First-principles data

Q: What does DFT-PBEsol give for TaLaSr₂As₄ (C2/m)?
A: The volume is 25.6 Å³ per atom.

Q: What does DFT-PBEsol give for a 2D sheet of ZrAsBr (under an in-plane biaxial strain of +4%) (remark: doubtful)?
A: The EA is 4.57 eV.

Q: What does revPBE+D3(BJ) give for Mg5Hg (P2/m)?
A: The calculated energy band gap is 0.00 eV.

Task: estimate the DFT-PBEsol result for VTaO₄ (P4̄2₁m) (NM calculation).
Answer: lattice parameter a 4.705 Å, lattice constant c 5.794 Å, mass per unit volume 7.661 g/cm^3 and nearest-neighbor distance averaged over all atoms 1.962 Å

Task: estimate the DFT-PBE result for a 2D sheet of TaHfTe₄ (under an in-plane biaxial strain of +3%).
Answer: nearest-neighbor distance averaged over all atoms 2.853 Å, thickness between the outermost atoms 3.534 Å, shortest center-to-vertex distance in the Hf coordination polyhedron 2.897 Å and maximum first-shell Hf–neighbour separation r_max 2.901 Å

Task: estimate the PBE+D3(BJ) result for gold dioxide (Cmcm) (under biaxial strain of +1.5% in the (001) plane) (remark: doubtful).
Answer: lattice parameter a 3.129 Å, length of lattice vector b 10.76 Å, lattice constant c 4.943 Å, nearest-neighbor distance averaged over all atoms 2.028 Å, shortest center-to-vertex distance in the Au coordination polyhedron 2.027 Å and maximum first-shell Au–neighbour separation r_max 2.031 Å

Q: What does PET-MAD-S 1.6 (machine-learned potential) give for β1-divanadium hydride (under biaxial strain of -3% in the (001) plane)?
A: The volume is 9.3 Å³ per atom.

Task: estimate the HSE06@PBE result for CdHgBr2I2 (P-4m2) (-3% biaxial strain in the (001) plane).
Answer: calculated energy band gap 2.10 eV

Task: estimate the DFT-PBE result for InCo₄P (P6̄m2).
Answer: E_form 0.15 eV atom⁻¹

Task: estimate the SCAN result for Li₄Au (R3̄m).
Answer: calculated energy band gap 0.00 eV

Q: What does GW (G0W0 from PBE) give for AlIn2GaN4 (Cm) (+2.25% shear strain between [010] and [100])?
A: The calculated energy band gap is 1.33 eV.

Task: estimate the DFT-r2SCAN result for VMo₂Zr₃N₆ (P3m1) (remark: doubtful: it includes the strain energy of another functional's geometry).
Answer: E_form -1.03 eV atom⁻¹

Q: What does DFT-r2SCAN give for PtIrSi₂ (P2₁/m) (under biaxial strain of +2% in the (010) plane)?
A: The calculated energy band gap is 0.00 eV.

Task: estimate the PET-OMAD-S (machine-learned potential) result for stannite-type copper zinc germanium selenide (under biaxial strain of +1.5% in the (001) plane).
Answer: volume 21.6 Å³ per atom
When unstrained Cu2ZnGeSe4 (I-42m) is measured, the volume is 21.73 Å³/atom (diffraction).

Q: What does DFT-r2SCAN give for zirconium nitride (P6₃/mmc) (under biaxial strain of +1.5% in the (0001) plane)?
A: The lowest Γ-point phonon frequency excluding acoustic modes (imaginary reported as negative) is 168.3 cm^-1.

Task: estimate the DFT-PBEsol result for Hf₃SiNb₂N₆ (P3̄m1) (under uniaxial strain of +1% in the [112̄0] direction).
Answer: average DOS within approximately ±0.4 eV of the Fermi level 0.334 states/eV per atom, strain energy per atom 0.880 meV per atom and uniaxial stress (tension positive) 2.590 GPa

Q: What does SevenNet-l3i5 (machine-learned potential) give for NbSrO₃ (I4/mcm)?
A: The E_form is -2.76 eV atom⁻¹.

Task: estimate the GFN1-xTB (tight binding) result for B5P3N2 (R3m).
Answer: lowest Γ-point phonon frequency excluding acoustic modes (imaginary reported as negative) 150.7 cm^-1

Q: What does r²SCAN+rVV10 give for MoTi₃Si₃Ge (Pm) (under uniaxial strain of -2% in the [100] direction)?
A: The average DOS within approximately ±0.2 eV of the Fermi level is 0.514 states/eV per atom.

Task: estimate the DFT-PBE result for ordered Ge₀.₈₇₅Si₀.₁₂₅ (R3).
Answer: average DOS within approximately ±0.2 eV of the Fermi level 0.160 states/eV per atom

Q: What does DFT-PBE give for Ge₅Si₉ (R3m) (under biaxial strain of -1.5% in the (101̄0) plane)?
A: The strain energy per atom is 5.551 meV per atom and the ⟨σ∥⟩ (tension positive) is -2.812 GPa.

Q: What does HSEsol give for MnCrTe₂ (Pmma) (initial space group: Pmma)?
A: The maximum spin magnetic moment on a single atom is 4.261 Bohr magnetons.

Task: estimate the DFT-PBEsol result for In3GaSbBi3 (Pmm2) (+1% uniaxial strain along [100]).
Answer: lattice parameter a 4.865 Å, length of lattice vector b 4.808 Å, lattice constant c 9.538 Å, mass per unit volume 8.656 g/cm^3, nearest-neighbor distance averaged over all atoms 3.056 Å and shortest center-to-vertex distance in the Bi coordination polyhedron 3.057 Å

Q: What does DFT-r2SCAN give for perovskite cesium calcium fluoride?
A: The ν_VRH is 0.264, the vL (polycrystal) is 4.857 km/s, the polycrystalline shear wave velocity is 2.752 km/s and the Debye temperature derived from elastic moduli is 344.6 K.